InZrCN [P4/mmm, tetragonal]
functional: SevenNet-0 (machine-learned potential)
elastic constant C44: 86.29 GPa
Poisson's ratio (Hill average): 0.290
longitudinal speed of sound in a polycrystal: 6.784 km/s
transverse speed of sound in a polycrystal: 3.692 km/s
elastic Debye temperature: 522.4 K

Cu
functional: DFT-PBEsol
elastic constant C44: 91.79 GPa
Poisson's ratio (Hill average): 0.342
longitudinal speed of sound in a polycrystal: 5.142 km/s
transverse speed of sound in a polycrystal: 2.519 km/s
elastic Debye temperature: 373.9 K
lab value: C44 = 75.3 GPa (fcc, single crystal, 298 K), Poisson's ratio = 0.35 (annealed), longitudinal speed of sound = 4700 m/s (mean value), transverse speed of sound = 2.325 km/s (polycrystal, 295 K), Debye temperature = 343 K (calorimetric, low temperature)

Li8SnO6 [P63cm, hexagonal]
functional: rigid-ion Morse (force field)
elastic constant C44: 25.76 GPa
Poisson's ratio (Hill average): 0.403
longitudinal speed of sound in a polycrystal: 6.635 km/s
transverse speed of sound in a polycrystal: 2.673 km/s
elastic Debye temperature: 416.9 K

CaNbO2S [P4/mmm, tetragonal], constrained to the SrNbO2S lattice
functional: MACE-MPA-0 (machine-learned potential)
elastic constant C44: 11.43 GPa
Poisson's ratio (Hill average): 0.352

ordered Hg0.5Zn0.5S0.5Se0.5 [R3m, rhombohedral]
functional: Stillinger-Weber (force field)
elastic constant C44: 25.63 GPa
Poisson's ratio (Hill average): 0.323
longitudinal speed of sound in a polycrystal: 4.076 km/s
transverse speed of sound in a polycrystal: 2.083 km/s
elastic Debye temperature: 240.8 K

ordered In0.5Al0.5P [P3m1, trigonal]
functional: GFN1-xTB (tight binding)
elastic constant C44: 22.49 GPa

tetragonal Cu2HgI4
functional: PET-OMAD-S (machine-learned potential)
elastic constant C44: 9.72 GPa
Poisson's ratio (Hill average): 0.301
longitudinal speed of sound in a polycrystal: 2.172 km/s
transverse speed of sound in a polycrystal: 1.158 km/s
elastic Debye temperature: 121.5 K

Y2MnCrO6 [P-6m2, hexagonal]
functional: MACE-MPA-0 (machine-learned potential)
elastic constant C44: 82.06 GPa

InTe [P63/mmc]
functional: PET-OMAD-S+D3(BJ) (machine-learned potential)
elastic constant C44: 11.15 GPa

NaLaSn2O6 [P4/mmm, tetragonal]
functional: MACE-MPA-0 (machine-learned potential)
elastic constant C44: 61.91 GPa
Poisson's ratio (Hill average): 0.290
longitudinal speed of sound in a polycrystal: 6.471 km/s
transverse speed of sound in a polycrystal: 3.522 km/s
elastic Debye temperature: 490.1 K

NiSi2 [Fm-3m, cubic]
functional: DFT-PBE
elastic constant C44: 70.00 GPa
Poisson's ratio (Hill average): 0.351
longitudinal speed of sound in a polycrystal: 6.646 km/s
transverse speed of sound in a polycrystal: 3.185 km/s
elastic Debye temperature: 448.4 K

body-centered cubic Ta
functional: DFT-PBE
elastic constant C44: 76.62 GPa
Poisson's ratio (Hill average): 0.349
longitudinal speed of sound in a polycrystal: 4.142 km/s
transverse speed of sound in a polycrystal: 1.994 km/s
elastic Debye temperature: 253.5 K
lab value: C44 = 82 GPa (bcc), Poisson's ratio = 0.35 (bcc, soft annealed), longitudinal speed of sound = 4100 m/s (bcc), transverse speed of sound = 2.09 km/s, Debye temperature = 240 K (bcc)

Ta2NbC3 [P-62c, hexagonal]
functional: PET-OMat-S (machine-learned potential)
elastic constant C44: 121.7 GPa

MgHg5S3Se3 [P3m1]
functional: SevenNet-0 (machine-learned potential)
elastic constant C44: 9.35 GPa

YSc4N5 [R-3m]
functional: PET-OMAD-S (machine-learned potential)
elastic constant C44: 155.8 GPa
Poisson's ratio (Hill average): 0.184
longitudinal speed of sound in a polycrystal: 9.167 km/s
transverse speed of sound in a polycrystal: 5.704 km/s
elastic Debye temperature: 823.2 K

MgOsO3 [R-3, rhombohedral]
functional: SevenNet-l3i5 (machine-learned potential)
remark: doubtful: it relaxed to a cell whose proportions differ from the given one's by over 8%
elastic constant C44: 70.27 GPa
Poisson's ratio (Hill average): 0.382
longitudinal speed of sound in a polycrystal: 4.839 km/s
transverse speed of sound in a polycrystal: 2.115 km/s
elastic Debye temperature: 319.4 K